DFT results

| compound | measured | theory | volume at 300 K [Å³/atom] | density at 300 K [g/cm³] | static bulk modulus [GPa] | bulk modulus at 0 K [GPa] | bulk modulus at 300 K [GPa] | heat capacity at constant pressure at 300 K [J/(mol K)] |
|---|---|---|---|---|---|---|---|---|
| GaInO$_3$ II | volume 11.42 Å³/atom (diffraction) | DFT-r2SCAN | 11.61 | 6.65 | 198 | 192 | 191 | 97.0 |